{"compound": "InGaSe2I2", "space_group": "P1", "method": "DFT-LDA", "volume [Å³/atom]": 31.1}
{"compound": "ordered In0.8Al0.2Sb", "space_group": "I-4", "method": "PET-MAD-S 1.6 (machine-learned potential)", "lowest ω_opt(Γ) (< 0 if imaginary) [1/cm]": 51.80}
{"compound": "BSeCl", "space_group": "Amm2", "system": "+2% uniaxial strain along [010], other dimensions held", "method": "HSE06+BSE", "binding energy of the lowest zero-momentum exciton [eV]": 1.064, "excitation energy of the lowest-lying bright excitonic state [eV]": 1.901}
{"compound": "aluminium phosphide", "space_group": "P42/mnm", "system": "+1.5% biaxial strain in the (100) plane", "method": "DFT-LDA", "strain-induced change in total energy [meV atom⁻¹]": 3.334, "mean in-plane stress (negative in compression) [GPa]": 1.806}
{"compound": "AgIr7", "space_group": "P4/mmm", "method": "HSE", "volume [Å³/atom]": 14.4}
{"compound": "NbRh2Zn", "space_group": "P4/mmm", "method": "r²SCAN", "ρ_calc [g/cm^3]": 10.40, "mean nearest-neighbor separation [Å]": 2.641, "cell length a [Å]": 2.942, "c-axis length [Å]": 6.714, "average nearest-neighbor distance at the 12-coordinate Nb site [Å]": 2.808}
{"compound": "Ta2BP", "space_group": "P63/mmc", "method": "AM05", "volume [Å³/atom]": 13.7}
{"compound": "Ru2CuAl", "space_group": "Fm-3m", "method": "HSE", "DOS within ~0.2 eV of EF [states/eV per atom]": 0.927, "avg. Fermi velocity vF [10⁵ m/s]": 4.468}
{"compound": "ZrRu4Ga3", "space_group": "P4/mmm", "method": "r²SCAN+rVV10", "E_form [eV/atom]": -0.52}
{"compound": "Sc2NbZn", "space_group": "P4/mmm", "system": "-2.4% biaxial strain in the (100) plane", "method": "GGA-PBEsol", "remark": "without LO-TO splitting", "highest optical phonon frequency at Γ [1/cm]": 243}
{"compound": "orthorhombic cesium lead tribromide", "system": "+2.4% uniaxial strain along [100]", "method": "r²SCAN", "cell length a [Å]": 10.09, "b-axis lattice constant [Å]": 4.576, "c-axis length [Å]": 16.82, "ρ_calc [g/cm^3]": 4.960, "mean nearest-neighbor separation [Å]": 3.119, "d_min(Pb–first shell) [Å]": 2.866, "expt.": "CsPbBr3 (perovskite, Pnma): a = 5.874 Å (on the paper's own axes); unstrained CsPbBr3 (orthorhombic, Pnma): density 4.86 g/cm³"}
{"compound": "Sc4In3N7", "space_group": "R3m", "system": "-3% uniaxial strain along [0001]", "method": "HSE", "theoretical min. direct gap [eV]": 2.605}
{"compound": "YAlWS6", "space_group": "P312", "method": "LMBJ", "remark": "doubtful", "hole effective mass (harmonic mean over directions) [mₑ]": 0.447}
{"compound": "ScTaN2O", "space_group": "Pmc21", "method": "r²SCAN", "volume [Å³/atom]": 12.1}
{"compound": "FeCuC5N6O", "space_group": "I4mm", "system": "+1.2% biaxial strain in the (001) plane", "method": "GGA-PBEsol", "maximum local spin moment [Bohr magnetons]": 0.659, "strain-induced change in total energy [meV atom⁻¹]": 3.068, "mean in-plane stress (negative in compression) [GPa]": 2.063}
{"compound": "Hf2TiC3", "space_group": "I4/mmm", "method": "HSE", "theoretical band gap [eV]": 0.00}
{"compound": "GaAlSSe2", "space_group": "Cc", "system": "-1.5% biaxial strain in the (001) plane", "method": "PBE0-1/3", "theoretical min. direct gap [eV]": 4.617, "strain-induced change in total energy [meV atom⁻¹]": 2.861, "mean in-plane stress (negative in compression) [GPa]": -1.320}
{"compound": "Mg2Zn3S2Se3", "space_group": "R3m", "method": "PET-OMat-S (machine-learned potential)", "remark": "without LO-TO splitting", "highest optical phonon frequency at Γ [1/cm]": 363}
{"compound": "CoAl2", "space_group": "Cmcm", "method": "PBEsol+DMFT", "long-time d-shell moment in the paramagnet (maximum over sites) [Bohr magnetons]": 0.127, "largest equal-time local magnetic moment of any d shell [Bohr magnetons]": 1.333, "quasiparticle mass enhancement": 1.280}
{"compound": "NbAl2Mn3", "space_group": "P4/mmm", "system": "on the lattice of HfAl2Mn3", "method": "PBEsol+DMFT", "long-time d-shell moment in the paramagnet (maximum over sites) [Bohr magnetons]": 3.032, "largest equal-time local magnetic moment of any d shell [Bohr magnetons]": 3.291}
{"compound": "ZrNiAgAl", "space_group": "P-6m2", "method": "SevenNet-0 (machine-learned potential)", "G_Hill [GPa]": 29.91, "Hill-averaged Young's modulus [GPa]": 83.79, "elastic tensor component C11 [GPa]": 178.7, "elastic tensor component C12 [GPa]": 136.8, "elastic tensor component C13 [GPa]": 108.9, "elastic tensor component C33 [GPa]": 199.2}
{"compound": "Ag2RhCu", "space_group": "P4mm", "method": "MS1", "DOS within ~0.2 eV of EF [states/eV per atom]": 0.696, "avg. Fermi velocity vF [10⁵ m/s]": 4.181, "spin polarization near the Fermi level [%]": -41.76, "maximum local spin moment [Bohr magnetons]": 0.667}
{"compound": "Sn3SSe2Te3", "space_group": "P3m1", "method": "r²SCAN+rVV10", "remark": "doubtful: it relaxed to a cell whose proportions differ from the given one's by over 8%", "DOS within ~0.2 eV of EF [states/eV per atom]": 0.194, "G_Hill [GPa]": 14.13, "Hill-averaged Young's modulus [GPa]": 36.56, "elastic tensor component C11 [GPa]": 79.11, "elastic tensor component C12 [GPa]": 31.92, "elastic tensor component C13 [GPa]": 15.74}
{"compound": "Li2PtO3", "space_group": "C2/m", "system": "at 15 GPa", "method": "HSEsol", "theoretical min. direct gap [eV]": 3.914, "expt.": "Li2PtO3 (C2/m) at ambient pressure: band gap 2.3 eV (UV-visible reflectance)"}
{"compound": "RbK2ScCl6", "space_group": "R-3", "system": "+1.5% uniaxial strain along [11-20]", "method": "GGA-PBEsol", "static dielectric constant ε0": 6.2}
{"compound": "Cd3SSeTe", "space_group": "Imm2", "method": "MVS", "me* [mₑ]": 0.17}
{"compound": "ordered Sn0.5Ge2.5C", "space_group": "Cmm2", "system": "at 4 GPa", "method": "GGA-PBEsol", "remark": "doubtful: the cell's symmetry or starting geometry may have kept it from a lower structure", "lowest ω_opt(Γ) (< 0 if imaginary) [1/cm]": 66.63}
{"compound": "LiBS2", "space_group": "I-42d", "method": "SevenNet-0+D3(BJ) (machine-learned potential)", "remark": "without LO-TO splitting", "highest optical phonon frequency at Γ [1/cm]": 586}
{"compound": "GaAlB2N4", "space_group": "Pm", "method": "evGW@r²SCAN", "theoretical min. direct gap [eV]": 6.221}
{"compound": "ordered Sr0.5Ca0.5F2", "space_group": "I41/amd", "method": "vdW-DF2", "E_form [eV/atom]": -4.29}
{"compound": "SrIn2P2", "space_group": "R-3m", "method": "GGA-PBEsol", "remark": "doubtful: the gap is so narrow that the bands may be inverted", "hole effective mass (harmonic mean over directions) [mₑ]": 0.063}
{"compound": "In4Cu4BiSb3", "space_group": "P-43m", "method": "MACE-MPA-0 (machine-learned potential)", "lowest ω_opt(Γ) (< 0 if imaginary) [1/cm]": 41.91}